Q: What does MACE-MPA-0 (machine-learned potential) give for MoB [I41/amd]?
A: The formation energy is -0.52 eV/atom.
When it is measured, the formation enthalpy is -104 kJ/mol (at 298 K).

Task: estimate the DFT-r2SCAN result for CuPt-ordered In$_{0.5}$Ga$_{0.5}$As.
Answer: volume 25.6 Å³/atom

Q: What does DFT-PBEsol give for orthorhombic BaSrSn$_{2}$N$_{4}$ [P222$_{1}$] (2:2 superlattice)?
A: The hole mass (harmonic mean over directions) is 0.957 m_e.

Q: What does SevenNet-0 (machine-learned potential) give for monoclinic W$_{2}$IrPt [P2/m] (2:2 superlattice)?
A: The shear modulus (Hill average) is 67.43 GPa, the Young's modulus (Hill average) is 189.6 GPa, the Poisson's ratio (Hill average) is 0.406, the longitudinal speed of sound in a polycrystal is 4.582 km/s, the transverse speed of sound in a polycrystal is 1.825 km/s and the elastic Debye temperature is 247.0 K.

Task: estimate the DFT-r2SCAN result for α-diplatinum silicide.
Answer: lattice constant a 3.946 Å, lattice constant c 5.964 Å, density 14.96 g/cm³, mean distance to the nearest neighbour 2.473 Å and mean distance from Pt to its 10 nearest neighbours 2.702 Å
In experiments on it, a = 3.933, c = 5.91 Å (tetragonal) and the density is 16.268 g/cm³ (X-ray).

Q: What does r²SCAN-L give for monoclinic AgAuAl$_{2}$ [Pm] (3:3 superlattice) (remark: doubtful: it includes the strain energy of another functional's geometry)?
A: The formation energy is -0.15 eV/atom.

Task: estimate the PET-OMat-S (machine-learned potential) result for RbKAgP [Ama2].
Answer: bulk modulus 20 GPa

Task: estimate the DFT-r2SCAN result for Ga2Te3 [I41md].
Answer: formation energy -0.39 eV/atom
In the lab, Ga2Te3 (F-43m) shows a formation enthalpy of -193 kJ/mol (298 K, calorimetry).